Formula, Symmetry, System, Theory, Remark, Calculated bandgap energy [eV], experimental value
GeSe, -, "freestanding sheet, +1.5% biaxial strain in its plane", PBEsol, -, 1.0, -
Cs2AgYF6, P4/mmm, P4/mmm order with 67% unlike pairs, HSE06, -, 3.9, -
ZrTiGe2Si2, C2, +2% biaxial strain in the (001) plane, r²SCAN, -, 0.0, -
As2Te3, C2/m, +0.8% uniaxial strain along [100], HSE06@PBE, -, 0.5, unstrained As2Te3 (C2/m): band gap 0.43 eV
Cs2Pb2Cl3Br3, P4mm, -, PBEsol, -, 1.9, "CsPbBr1.5Cl1.5 (alloy, Pnma): band gap 2.72 eV"
MgGeN2, P3m1, -, HSE03, -, 1.0, "MgGeN2 (Pna21): band gap 4.28 eV (film, optical transmittance)"
Cs2PdI6, I4/mmm, "+1% biaxial strain in the (001) plane, other dimensions held", HSE06@PBE, -, 0.9, -
ferroelectric LiTaO3, R3c, +1.6% uniaxial strain along [0001], HSE06@PBE, -, 5.7, unstrained LiTaO3 (R3c): band gap 4.7 eV
scandium tantalum oxide (ScTaO4), P-4m2, -, RPBE, -, 2.7, -
SnCdO2, P4mm, at 4.5 GPa, HSE06@PBE, -, 0.7, -
InGa3As4, P-43m, -1.2% biaxial strain in the (001) plane, GW (G0W0@PBE), -, 0.9, "In0.25Ga0.75As (alloy, F-43m): band gap 1.18 eV (film, strained on GaAs, optical measurement)"
Al4P3As, Cm, -, HSE06@PBE, -, 2.2, -
Co-Ni-Rh-Al compound CoNi2RhAl4, Pmmm, -, LDA, -, 0.0, -
ordered AlP0.5As0.5, R3m, +1.2% biaxial strain in the (0001) plane, r²SCAN, -, 1.8, -
CaC2-type BaO2, -, -, AM05, -, 2.2, -
zirconium germanide (Zr5Ge3), P63/mcm, "+3% uniaxial strain along [0001], other dimensions held", PBEsol, -, 0.0, "unstrained Zr5Ge3 (P63/mcm): band gap 0 eV (metallic, no gap)"
ordered Sn0.125Si0.875, P-43m, -, PBEsol, doubtful: the gap is so narrow that the bands may be crossed or inverted, 0.1, -
ordered Sr0.5Ca0.5O, R-3m, -, HSE06@PBE, -, 5.2, -
Mg2TiSiO6, R3, +3% uniaxial strain along [0001], PBE0, -, 5.9, -
cubic double perovskite MgSr2TeO6, -, -, HSE06@PBE, -, 3.9, -
AlB5N6, P31m, -, RPBE, -, 5.2, -
calcium beryllium arsenide (CaBe2As2), P-3m1, -, GW (G0W0@PBE), -, 1.5, -
Fe-Co-Pt-Ni compound Fe4CoPt2Ni, R3m, -, LDA, -, 0.0, -
TaVS5, Pmn21, -, HSE06, -, 1.6, -
tungsten oxide (WO2), R3m, -, LDA, -, 0.9, -
cadmium sulfide (CdS), P63mc, on the lattice of CdSe, HSE06, -, 1.9, "unstrained CdS (greenockite, P63mc): band gap 2.4 eV"
Mn-Cu-Ag-In compound Mn2CuAgIn8, P422, -, PW91, -, 0.0, -
zinc telluride (ZnTe), R3m, -, PBE+D3(BJ), -, 1.3, ZnTe (F-43m): band gap 2.39 eV (2 K)
SnSi5C6, Cm, -0.75% uniaxial strain along [001], GFN1-xTB (tight binding), -, 2.7, -
MgSnO2, P3m1, -, HSE06@PBE, -, 1.0, -
MnPS3, C2/m, -, r²SCAN, not the ground state, 0.8, "band gap 2.94 eV (layered MPS3 structure, 5 K, optical)"
SbB2N3, R32, on the lattice of AlB2N3, LDA, -, 0.0, -